{"compound": "wurtzite AlSb", "space_group": "P63mc", "method": "GW (G0W0@PBE)", "calculated E_g (direct) [eV]": 1.677, "experiment": "AlSb (zincblende, F-43m): smallest direct gap 2.4 eV"}
{"compound": "CdGeI4", "space_group": "Pm, No. 6", "system": "-2.25% [010] uniaxial strain", "method": "HSE06@PBE", "calculated E_g (direct) [eV]": 2.933}
{"compound": "GaInN2", "space_group": "P3m1, No. 156", "system": "under an applied pressure of 0.5 GPa", "method": "GW (G0W0@PBE)", "calculated E_g (direct) [eV]": 0.763, "experiment": "In0.5Ga0.5N (alloy, wurtzite, P63mc): band gap 1.75 eV (film, 295 K, optical absorption)"}
{"compound": "KBiZr2O6", "space_group": "P4/mmm, No. 123", "method": "optB88-vdW", "calculated E_g (direct) [eV]": 2.557}
{"compound": "Rb2SeBr6", "space_group": "Fm-3m, No. 225", "system": "same cell size and shape as K2SeBr6", "method": "HSE06@PBE", "calculated E_g (direct) [eV]": 2.983}
{"compound": "H2TeO3", "space_group": "P1, No. 1", "method": "r2SCANh", "calculated E_g (direct) [eV]": 4.834}
{"compound": "sodium fluorotitanate (Na2TiF6)", "space_group": "P-3m1, No. 164", "method": "HSEsol", "calculated E_g (direct) [eV]": 6.768}
{"compound": "Zn2GeSiN4", "space_group": "P2_1, No. 4", "system": "under +6.75% shear between [001] and [010]", "method": "HSE06@PBE", "calculated E_g (direct) [eV]": 4.010}
{"compound": "aluminium tantalate (AlTaO4)", "space_group": "I-4m2, No. 119", "method": "WC", "calculated E_g (direct) [eV]": 2.490}
{"compound": "zinc germanium nitride (ZnGeN2)", "space_group": "P3m1, No. 156", "system": "same cell size and shape as ZnSiN2", "method": "HSE06 hybrid DFT", "calculated E_g (direct) [eV]": 0.726, "experiment": "unstrained ZnGeN2 (Pna21): band gap 3.2 eV"}
{"compound": "Cs2BaSnBr5Cl", "space_group": "Amm2, No. 38", "method": "PBE+D3", "calculated E_g (direct) [eV]": 1.901}
{"compound": "Al5GaP6", "space_group": "P31m", "system": "+1.6% biaxial strain in the (0001) plane, other dimensions held", "method": "DFT (PBE)", "calculated E_g (direct) [eV]": 1.896}
{"compound": "W4S5Se3", "space_group": "Pm", "system": "Pm order with 55% unlike pairs", "method": "DFT-LDA", "calculated E_g (direct) [eV]": 1.199}
{"compound": "MgPbHfTiO6", "space_group": "F-43m", "method": "HSE06 hybrid DFT", "calculated E_g (direct) [eV]": 3.116}
{"compound": "Mg2PI", "space_group": "P3m1, No. 156", "method": "DFT-LDA", "calculated E_g (direct) [eV]": 1.031}
{"compound": "hafnium disulphide (HfS2)", "system": "freestanding sheet, in-plane strain: +0.75%, biaxial", "method": "HSE06 hybrid DFT", "calculated E_g (direct) [eV]": 3.004}
{"compound": "AuScSeTe", "space_group": "P3m1, No. 156", "system": "under an applied pressure of 2 GPa", "method": "HSEsol", "calculated E_g (direct) [eV]": 0.633}
{"compound": "Cd3SSeTe", "space_group": "Cm", "method": "HSE06 hybrid DFT", "calculated E_g (direct) [eV]": 0.835}
{"compound": "GaBAsSb", "space_group": "R3m, No. 160", "method": "HSE06 hybrid DFT", "calculated E_g (direct) [eV]": 1.429}
{"compound": "GeSiN2O", "space_group": "Cm, No. 8", "system": "-1.2% biaxial strain parallel to (001)", "method": "DFT (PBE)", "calculated E_g (direct) [eV]": 4.245}
{"compound": "zinc(II) selenide (ZnSe)", "system": "+1% [111] uniaxial strain", "method": "DFT (PBEsol)", "calculated E_g (direct) [eV]": 1.186, "experiment": "unstrained ZnSe (F-43m): band gap 2.6 eV (300 K)"}
{"compound": "GeTiO3", "space_group": "Pm-3m", "method": "r2SCAN meta-GGA", "calculated E_g (direct) [eV]": 2.460}
{"compound": "weberite-type Y3TaO7", "space_group": "C222_1, No. 20", "system": "+3% biaxial strain parallel to (001)", "method": "HSE06@PBE", "calculated E_g (direct) [eV]": 5.650}
{"compound": "PdBrCl", "space_group": "Cc, No. 9", "system": "+2% [100] uniaxial strain", "method": "HSE06@PBE", "calculated E_g (direct) [eV]": 2.421}